Calculated properties

According to PBE, MgCdTeS (Cm, monoclinic) has an alloy formation enthalpy from the P3m1 parent compounds MgCdS2 and MgCdTe2 of 30.75 meV atom⁻¹. At the LDA level, a two-dimensional crystal of antimony triselenide (Sb2Se3) (Pnma, orthorhombic) (4 layers) (remark: doubtful) shows a CBM effective mass of 0.25 m_0. When GaN (P63mc) is measured, the ionisation energy is 7.5 eV (p-type; sum of electron affinity and band gap). According to r2SCAN, the (110) surface of zinc-blende GaN (F-43m) (9.7 Å film) has a valence band maximum below the vacuum level of 6.0 eV. At the PET-OMat-S+D3(BJ) (machine-learned potential) level, the neutral Sc self-interstitial in ScSb3Se4Te2 (Cm, monoclinic) (30-atom cell, from the pure elements) shows an E_f of -1.5 eV. Experiment gives SnO2 (P42/mnm) an electron affinity of 4.8 eV. At the PBEsol+D3 level, rutile tin dioxide(100) surface (P42/mnm, tetragonal) (11.9 Å film) shows an electron affinity (EA) of 6.6 eV. Measurements on MoS2 (P63/mmc) find an electron affinity of 4 eV. According to LDA, a two-dimensional crystal of 3R-molybdenum disulphide (5 layers) (remark: doubtful) has an electron affinity (EA) of 4.8 eV. At the LDA level, Mg2CdCuZn4O8 (Pm, monoclinic) shows a largest on-site spin moment of 0.521 μB and an alloy formation enthalpy from the Pm parent compounds MgCdZn2O4 and MgCuZn2O4 of -1.211 meV atom⁻¹. At the LDA level, PtNiAl2(100) surface (I4/mmm, tetragonal) (4.1 Å film) (remark: doubtful: it includes the strain energy of another functional's geometry) shows a γ_surf of 1.9 J m⁻². At the r2SCAN level, a substitutional N impurity at the C site (site 2 of 3) in SiGe5C6 (P31m, trigonal) (1 in 18) shows a unit-cell edge length a of 5.551 Å, a c-axis lattice parameter of 5.246 Å, an average distance from the dopant site to its 4 nearest neighbors of 2.002 Å and a volume change per atom of 0.158 %. At the r2SCAN+D3(BJ) level, MgSn5O6 (Pmm2) shows a ΔHf of -1.6 eV/atom. In the lab, In0.5Ga0.5N (alloy, wurtzite, P63mc) shows a band gap of 1.75 eV (film, 295 K, optical absorption). According to PBE0@PBE, ordered In0.5Ga0.5N(110) surface (I-42d, tetragonal) (3.4 Å film) has a calculated minimum direct band gap of 3.349 eV. At the HSE06 level, In3P2Sb(11-20) surface (P3m1, trigonal) (8.6 Å film) shows an electron affinity (EA) of 3.6 eV. At the PBEsol level, NaCdSb(010) surface (Pnma, orthorhombic) (11.8 Å film) shows a γ_surf of 0.4 J m⁻². At the PBEsol level, a slab model of the (11-20) surface of KO3Br (about 12 Å thick, with Se for the outermost O) shows an electron affinity (EA) of 3.6 eV. According to r2SCAN, the (100) surface of barium zirconate (BaZrO3) (I4/mcm, tetragonal) (9.0 Å film) has a γ_surf of 1.3 J m⁻². At the PBEsol level, SeS3 (Im-3m) shows a V/N of 18 A^3/atom. At the TPSS level, VAlBi (P3112, trigonal) (remark: doubtful: it includes the strain energy of another functional's geometry) shows a ΔHf of 0.2 eV/atom. At the PET-MAD-S 1.6 (machine-learned potential) level, ordered WSi0.5Ge1.5 (Amm2, orthorhombic) shows an isotropic shear modulus μ (Hill approximation) of 145.2 GPa and a Hill Young's modulus EH of 344.2 GPa. According to AM05, a neutral Cr-on-Cd antisite defect in spinel cadmium chromium sulfide (Fd-3m, cubic) (28-atom cell, from the pure elements) (remark: doubtful: it includes the strain energy of another functional's geometry) has an E_f of 1.0 eV. At the PET-OMat-S (machine-learned potential) level, Hf4Zr2C5N (Cm, monoclinic) shows an isotropic shear modulus μ (Hill approximation) of 171.7 GPa, a Hill Young's modulus EH of 413.3 GPa, a Γ-point frequency of the computational cell's topmost phonon branch of 674.5 1/cm, an alloy formation enthalpy from the C2/m parent compounds Hf2ZrN3 and Hf2ZrC3 of -40.56 meV atom⁻¹, a Poisson's ratio (Voigt–Reuss–Hill average) of 0.203 and a polycrystalline longitudinal elastic wave velocity vl of 6.571 km/s. At the PBE level, Ga2Al2NAsP2 (Cm) shows a D_calc of 3.873 g cm⁻³, a mean NN distance of 2.139 Å, a unit-cell edge length a of 10.43 Å, a cell parameter along the b axis of 7.523 Å, a c-axis lattice parameter of 7.524 Å and a β (conventional cell) of 90.17 degrees. According to PBEsol, Al5InP2As3Sb (Cm, monoclinic) (remark: doubtful) has a harmonic average of the effective mass of holes over crystal directions of 0.227 m_0. At the PBE level, LiPbOI(010) surface (C2/m, monoclinic) (4.1 Å film) shows a valence band maximum below the vacuum level of 5.3 eV. At the PET-OMat-S (machine-learned potential) level, a neutral As-on-Zn antisite defect in tetragonal BaZn2As2 (25-atom cell, from the pure elements) shows an E_f of 1.9 eV.